Simulation summary

Calculations on Sc2Co3Al (R-3m) with PET-OMat-S (machine-learned potential) yield a cell volume per atom of 14.3 Å³/atom.

Calculations on GaIrTiZn (F-43m) with r2SCAN yield a cell volume per atom of 14.3 Å³/atom.

With LDA, we obtain for Ge2Sb2Se5 (Cm) a cell volume per atom of 24.6 Å³/atom.

With r2SCAN+D3(BJ), we obtain for HfSnGe2O8 (Imm2) a cell volume per atom of 10.8 Å³/atom.

With optPBE-vdW, we obtain for LaInSe2 (R-3m) a cell volume per atom of 32.6 Å³/atom.

As measured, AlO4W (C2/m) has a volume of 9.78 Å³/atom (diffraction). Calculations on AlO₄W (P-3m1) with r2SCAN yield a cell volume per atom of 15.4 Å³/atom.

Calculations on MoPd₆Zn (P4/mmm) with PBEsol yield a cell volume per atom of 14.4 Å³/atom.

With SevenNet-l3i5 (machine-learned potential), we obtain for Al₅GaMn₄ (C2/m) a cell volume per atom of 14.7 Å³/atom.